Calculated properties

1. ScAl6GaN8 (P3m1): SOGGA11-X computed electronic band gap 6.0 eV
2. La4SnPbO10 (P2/m): hybrid DFT (HSE06) computed electronic band gap 2.8 eV
3. B7NAs6 (I-4m2): hybrid DFT (HSE06) computed electronic band gap 1.0 eV
4. Fe4CoAl2 (R-3m), at 4 GPa: DFT-PBEsol computed electronic band gap 0.0 eV
5. CdF2 (cadmium difluoride), two-dimensional crystal: DFT-PBEsol computed electronic band gap 3.8 eV
6. IrPtSi2 (Pmc21): vdW-DF-C09 computed electronic band gap 0.0 eV
7. C2GeSi (R3m, no. 160), P = 4.5 GPa: TASK computed electronic band gap 0.0 eV
8. HfS3SeTi (Pm, no. 6), +1.5% (100) biaxial strain: DFT (r2SCAN) computed electronic band gap 0.5 eV
9. Al3Cu5Ni4 (P3m1, no. 156): DFT (r2SCAN) computed electronic band gap 0.0 eV
10. LaAg5Se4 (C2/m), +1.6% biaxial strain in the (100) plane: hybrid DFT (HSE06) computed electronic band gap 0.6 eV
11. Ru2Si3Zr (I4/mmm, no. 139): DFT-PBEsol computed electronic band gap 0.0 eV
12. NbNi2Cu3Al2 (P3m1): LDA (VWN) computed electronic band gap 0.0 eV
13. AlGaN4Y2 (C2/m, no. 12): DFT (LDA) computed electronic band gap 1.0 eV
14. Co3Fe4Ni (Pmmm, no. 47): GAM computed electronic band gap 0.0 eV
15. Al4InN2P3 (R3m, no. 160): GW (G0W0@r2SCAN) computed electronic band gap 0.9 eV
16. PdPtS6Sn2 (Cm, no. 8): hybrid DFT (HSE06) computed electronic band gap 2.0 eV
17. Li4H16PN3C4O12 (P1): rVV10 (remark: doubtful: it relaxed to a cell whose proportions differ from the given one's by over 8%) computed electronic band gap 4.7 eV
18. C4Cl3CoO4Si (R3, no. 146): PBEsol0 computed electronic band gap 6.2 eV
19. AsAuCa (P-62m, no. 189): hybrid DFT (HSE06) computed electronic band gap 0.0 eV
20. CoIr2W (Amm2, no. 38): WC computed electronic band gap 0.0 eV
21. ZrSiS4 (I41/amd), at 1 GPa: PBEsol0 computed electronic band gap 3.2 eV
22. C4LuMn4Sc (F222, no. 22), +3.6% (001) biaxial strain, out-of-plane dimension fixed: hybrid DFT (HSE06) computed electronic band gap 0.0 eV
23. GeTeF6 (R-3): hybrid DFT (HSE06) computed electronic band gap 2.2 eV
24. CdSnS (P3m1), +1.2% biaxial strain in the (0001) plane: hybrid DFT (HSE06) computed electronic band gap 0.0 eV
25. TeSe3O (P1): RS-DDH computed electronic band gap 1.5 eV
26. B2O9S2 (C2, no. 5), +1.5% (001) biaxial strain: r2SCANh computed electronic band gap 8.8 eV
27. Ba2HfOS3 (Immm): revTPSS computed electronic band gap 1.7 eV
28. alpha-PbO2-type germanium(IV) oxide, -1% (010) biaxial strain: hybrid DFT (HSE06) computed electronic band gap 4.3 eV [measured: unstrained GeO2 (rutile, P42/mnm): band gap = 4.68 eV (10 K, optical absorption)]
29. Y3HfO (Pm-3m): DFT-PBEsol computed electronic band gap 0.0 eV
30. BiNiO3 (bismuth nickel oxide) (R3c, no. 161), ε_[0001] = +1%, uniaxial: hybrid DFT (HSE06) computed electronic band gap 0.0 eV [measured: unstrained BiNiO3 (triclinic distorted perovskite, P-1): band gap = 1.1 eV (powder, soft X-ray emission and absorption)]
31. Be2S5Zn3 (R3m, no. 160), ε_[0001] = +2.4%, uniaxial: hybrid DFT (HSE06) computed electronic band gap 3.7 eV
32. C6H16I2N2Pd (C2/c, no. 15), P = 2 GPa: r2SCAN+rVV10 computed electronic band gap 1.9 eV